DFT results

## InAl2P3 (indium aluminum phosphide) (P3m1)
DFT-PBEsol results
stiffness matrix element C44: 35.29 GPa

## TiWCN (P3m1)
PET-MAD-S 1.6 (machine-learned potential) results
stiffness matrix element C44: 175.4 GPa
ν_H: 0.201
polycrystalline longitudinal sound velocity: 7.114 km s⁻¹
speed of sound (shear waves, polycrystal): 4.354 km s⁻¹
Debye temperature Θ_D from the average sound velocity: 659.9 K

## SnSi5 (tin silicide) (P3m1)
PET-OMAD-S (machine-learned potential) results
stiffness matrix element C44: 32.33 GPa
ν_H: 0.285
calculated Vickers hardness (empirical relation): 5.731 GPa
polycrystalline longitudinal sound velocity: 6.244 km s⁻¹
speed of sound (shear waves, polycrystal): 3.424 km s⁻¹
Debye temperature Θ_D from the average sound velocity: 404.7 K

## Li2HCl (R-3m)
PET-MAD-S 1.6 (machine-learned potential) results
stiffness matrix element C44: 18.05 GPa

## Al7P4As3 (R3m)
SevenNet-l3i5 (machine-learned potential) results
stiffness matrix element C44: 31.58 GPa

## Hg2ZnS2Se (P3m1)
Stillinger-Weber (force field) results
stiffness matrix element C44: 23.88 GPa
ν_H: 0.336
polycrystalline longitudinal sound velocity: 3.862 km s⁻¹
speed of sound (shear waves, polycrystal): 1.921 km s⁻¹
Debye temperature Θ_D from the average sound velocity: 221.8 K

## CaCO (I4mm)
MACE-MPA-0 (machine-learned potential) results
stiffness matrix element C44: 16.64 GPa
ν_H: 0.346
polycrystalline longitudinal sound velocity: 7.229 km s⁻¹
speed of sound (shear waves, polycrystal): 3.506 km s⁻¹
Debye temperature Θ_D from the average sound velocity: 480.8 K

## MgZnSi2O6 (R3)
MACE-MPA-0 (machine-learned potential) results
stiffness matrix element C44: 55.92 GPa
maximum zone-centre vibrational frequency of the computational cell: 749.5 1/cm
ν_H: 0.285
polycrystalline longitudinal sound velocity: 8.252 km s⁻¹
speed of sound (shear waves, polycrystal): 4.524 km s⁻¹
Debye temperature Θ_D from the average sound velocity: 717.1 K

## SrAgCoAs2 (strontium silver cobalt arsenide) (P4/nmm)
PET-OMat-S (machine-learned potential) results
stiffness matrix element C44: 43.50 GPa

## Hf6In5 (P63/mmc)
SevenNet-0 (machine-learned potential) results
stiffness matrix element C44: 28.47 GPa
maximum zone-centre vibrational frequency of the computational cell: 161.9 1/cm

## Ti3CN2 (P-3m1)
SevenNet-0 (machine-learned potential) results
stiffness matrix element C44: 186.9 GPa
ν_H: 0.276
polycrystalline longitudinal sound velocity: 9.810 km s⁻¹
speed of sound (shear waves, polycrystal): 5.456 km s⁻¹
Debye temperature Θ_D from the average sound velocity: 845.4 K

## CdP2 (cadmium diphosphide) (I4122)
DFT (r2SCAN) results
stiffness matrix element C44: 41.38 GPa
ν_H: 0.271

## AuInTe2 (gold indium telluride) (P3m1)
PET-OMat-S (machine-learned potential) results
stiffness matrix element C44: 4.54 GPa

## In5P2As3 (R3m)
MACE-MPA-0+D3(BJ) (machine-learned potential) results
stiffness matrix element C44: 19.77 GPa

## ZrWC2 (P-6m2)
PET-OMat-S (machine-learned potential) results
stiffness matrix element C44: 112.4 GPa

## Ga3SbS4 (I4/mmm)
DFT-PBE results
stiffness matrix element C44: 19.54 GPa
ν_H: 0.334
polycrystalline longitudinal sound velocity: 4.393 km s⁻¹
speed of sound (shear waves, polycrystal): 2.192 km s⁻¹
Debye temperature Θ_D from the average sound velocity: 268.3 K

## Pb5S4Se (I4/mmm)
PET-OMAD-S (machine-learned potential) results
stiffness matrix element C44: 11.59 GPa
ν_H: 0.299
polycrystalline longitudinal sound velocity: 3.293 km s⁻¹
speed of sound (shear waves, polycrystal): 1.764 km s⁻¹
Debye temperature Θ_D from the average sound velocity: 197.3 K

## AgGaTe2 (I-42d)
DFT-PBEsol results
stiffness matrix element C44: 24.37 GPa
ν_H: 0.336
polycrystalline longitudinal sound velocity: 3.489 km s⁻¹
speed of sound (shear waves, polycrystal): 1.734 km s⁻¹
Debye temperature Θ_D from the average sound velocity: 186.8 K
experiment: longitudinal speed of sound = 2.99 km/s, Debye temperature = 212 K (chalcopyrite)

## Mg4CdS5 (R3m)
MACE-MPA-0 (machine-learned potential) results
stiffness matrix element C44: 15.84 GPa
ν_H: 0.351
polycrystalline longitudinal sound velocity: 5.564 km s⁻¹
speed of sound (shear waves, polycrystal): 2.662 km s⁻¹
Debye temperature Θ_D from the average sound velocity: 309.8 K

## HgZnTeSe (P3m1)
Stillinger-Weber (force field) results
stiffness matrix element C44: 20.04 GPa
ν_H: 0.346
polycrystalline longitudinal sound velocity: 3.379 km s⁻¹
speed of sound (shear waves, polycrystal): 1.641 km s⁻¹
Debye temperature Θ_D from the average sound velocity: 181.5 K

## intermetallic InAuNiSn (P3m1)
MACE-MPA-0 (machine-learned potential) results
stiffness matrix element C44: 37.34 GPa
ν_H: 0.337
polycrystalline longitudinal sound velocity: 3.520 km s⁻¹
speed of sound (shear waves, polycrystal): 1.744 km s⁻¹
Debye temperature Θ_D from the average sound velocity: 213.4 K

## Li4SrN2 (lithium strontium nitride) (I41/amd)
MACE-MPA-0 (machine-learned potential) results
stiffness matrix element C44: 15.17 GPa
ν_H: 0.284
polycrystalline longitudinal sound velocity: 5.858 km s⁻¹
speed of sound (shear waves, polycrystal): 3.219 km s⁻¹
Debye temperature Θ_D from the average sound velocity: 444.1 K

## PbTiCl3I3 (P3)
PET-OMat-S+D3(BJ) (machine-learned potential) results
stiffness matrix element C44: 2.07 GPa
ν_H: 0.304

## CdHgZn3S5 (cadmium mercury zinc sulfide) (R3m)
Stillinger-Weber (force field) results
stiffness matrix element C44: 25.46 GPa
ν_H: 0.333
polycrystalline longitudinal sound velocity: 4.971 km s⁻¹
speed of sound (shear waves, polycrystal): 2.490 km s⁻¹
Debye temperature Θ_D from the average sound velocity: 298.0 K